{"compound": "Mg3Si2", "space_group": "P4/mbm", "system": "Al_Si, sublattice concentration 1/16", "method": "WC", "remark": "doubtful: it includes the strain energy of another functional's geometry", "substitution energy [eV]": 0.45}
{"compound": "CoRh(1 1 0)", "space_group": "P4/mmm", "system": "9.2 Å thick film", "method": "GGA-PBEsol", "surface energy [J/m2]": 2.76}
{"compound": "orthorhombic CoGeMn(0 0 1)", "system": "7.0 Å thick film", "method": "GGA-PBEsol", "mean distance to the nearest neighbour [Å]": 2.384, "distance between the film's outermost nuclei [Å]": 5.773, "shortest distance between two atoms [Å]": 2.280}
{"compound": "diyttrium carbide electride", "space_group": "R-3m", "method": "SG4", "mean Fermi velocity [10⁵ m/s]": 2.154}
{"compound": "Al3NiRh2(1 0 1)", "space_group": "P4/mmm", "system": "11.2 Å thick film", "method": "GGA-PBEsol", "surface energy [J/m2]": 2.60}
{"compound": "CoCu3(0 1 0)", "space_group": "C2/m", "system": "3.7 Å thick film", "method": "HSE", "work function [eV]": 4.25}
{"compound": "AlScZr2", "space_group": "P4/mmm", "method": "GGA-PBEsol", "density of states within about 0.4 eV of the Fermi level [states/eV per atom]": 0.935, "shear modulus (Hill average) [GPa]": 50.96, "Young's modulus (Hill average) [GPa]": 129.2, "elastic constant C11 [GPa]": 142.5, "elastic constant C12 [GPa]": 74.39, "elastic constant C13 [GPa]": 66.35}
{"compound": "CsCl-type ruthenium monosilicide", "system": "Sc_Ru, sublattice concentration 1/16", "method": "r2SCAN-L", "remark": "doubtful: it includes the strain energy of another functional's geometry", "substitution energy [eV]": 1.88}
{"compound": "Ba5In4Mg4(1 0 1)", "space_group": "C2/m", "system": "14.1 Å thick film", "method": "r2SCAN+SOC", "density of states within about 0.2 eV of the Fermi level [states/eV per atom]": 0.825}
{"compound": "AsCuZn", "space_group": "P-3m1", "method": "WC", "density of states within about 0.2 eV of the Fermi level [states/eV per atom]": 0.264}
{"compound": "mitrofanovite Pt3Te4", "space_group": "R-3m", "method": "r²SCAN", "density of states within about 0.4 eV of the Fermi level [states/eV per atom]": 0.327}
{"compound": "HNiOCl", "space_group": "R3m", "system": "(010) surface, 9.7 Å film", "method": "GGA-PBEsol", "surface energy [J/m2]": 0.40}
{"compound": "h-yttrium indium oxide", "method": "WC", "calculated widest gap near the Fermi level [eV]": 2.146, "calculated gap between filled and empty levels [eV]": 2.146, "lab value": "band gap = 3.8 eV (powder, diffuse reflectance edge)"}
{"compound": "CPRu2Y(1 0 0)", "space_group": "Cmcm", "system": "5.6 Å thick film", "method": "optB88-vdW", "work function [eV]": 4.35}
{"compound": "Pt4Sr3Zn4", "space_group": "I-42m", "system": "neutral C_i, 33-atom supercell", "method": "r²SCAN", "density of states within about 0.4 eV of the Fermi level [states/eV per atom]": 0.355}
{"compound": "Mg4ZnCd3Te8", "space_group": "C2", "method": "HSE", "hole mass (harmonic mean over directions) [m_e]": 0.337, "energy of mixing from MgZnTe2 and MgCdTe2 in the I-42d structure [meV/atom]": 3.029}
{"compound": "Al2GaPSb2(0 1 0)", "space_group": "Cm", "system": "4.2 Å thick film", "method": "HSE", "ionization energy [eV]": 5.70}
{"compound": "C2HfN2Nb3(0 1 0)", "space_group": "Cm", "system": "6.1 Å thick film", "method": "optB88-vdW", "remark": "doubtful: the cells may differ in a second way, such as a distortion that only some of them made, so their differences needn't come from the stated change", "density of states within about 0.2 eV of the Fermi level [states/eV per atom]": 0.443}
{"compound": "L12 Pt3Sn", "space_group": "Pm-3m", "method": "PET-MAD-S 1.6 (machine-learned potential)", "energy of formation [eV/atom]": -0.39, "lab value": "formation enthalpy = -0.52 eV per atom (give or take 0.022, at 298 K, by direct calorimetry)"}
{"compound": "GeNiRh2", "space_group": "Fm-3m", "system": "neutral V_Ni, 32-atom supercell", "method": "r²SCAN", "mean outward shift of the defect site's first shell of neighbours [Å]": 0.020, "largest shift of a host atom [Å]": 0.055}
{"compound": "Fe5Mn3", "space_group": "R-3m", "method": "PET-OMat-S (machine-learned potential)", "remark": "not the ground state", "lowest optical phonon at the zone centre (negative if imaginary) [cm⁻¹]": 55.11}
{"compound": "Ag2Al2Co(11-20)", "space_group": "R3m", "system": "4.2 Å thick film", "method": "GGA-PBEsol", "net moment [μB/atom]": 0.27}
{"compound": "BaLaP2Pd2(11-20)", "space_group": "P-3m1", "system": "8.4 Å thick film", "method": "r²SCAN", "mean distance to the nearest neighbour [Å]": 2.634, "distance between the film's outermost nuclei [Å]": 6.664, "shortest distance between two atoms [Å]": 2.367}
{"compound": "C8NbSi7", "space_group": "P-4m2", "method": "HSE", "density of states within about 0.4 eV of the Fermi level [states/eV per atom]": 0.221}
{"compound": "CuPt3Y2", "space_group": "P6_3/mmc", "system": "La_Y, sublattice concentration 1/12", "method": "r²SCAN", "density of states within about 0.4 eV of the Fermi level [states/eV per atom]": 0.408}
{"compound": "BaIn2Ir4Sn4", "space_group": "I-42m", "system": "Pb_Sn, sublattice concentration 1/12", "method": "r2SCANh", "calculated widest gap near the Fermi level [eV]": 0.507, "calculated gap between filled and empty levels [eV]": 0.507}
{"compound": "TaSe2 (tantalum diselenide)", "space_group": "Cmce", "system": "free-standing 2D crystal, 1 layer thick", "method": "HSE06+D3(BJ)", "remark": "doubtful: it includes the strain energy of another functional's geometry", "energy of formation [eV/atom]": -0.71}
{"compound": "AlCd3InO6", "space_group": "R3m", "system": "neutral V_O (site 2 of 6), 33-atom supercell", "method": "GGA-PBEsol", "calculated gap between filled and empty levels [eV]": 0.000}
{"compound": "Ag5MgSr", "system": "slab model of the (100) surface, thickness ~7 Å, Cu replacing the outermost Ag atoms", "method": "r²SCAN", "calculated band gap [eV]": 0.00}
{"compound": "BiCoLa4Sn", "space_group": "P2_1/m", "method": "TM", "density of states within about 0.4 eV of the Fermi level [states/eV per atom]": 0.669}
{"compound": "Yb2Au2Pb", "space_group": "P4/mbm", "system": "As substituting for Pb, 1 in 6", "method": "HSE", "density of states within about 0.4 eV of the Fermi level [states/eV per atom]": 0.359}
{"compound": "Cl2PRh", "space_group": "P3m1", "system": "free-standing 2D crystal, 1 layer thick", "method": "r2SCAN+D3(BJ)", "remark": "doubtful", "electron affinity [eV]": 5.10}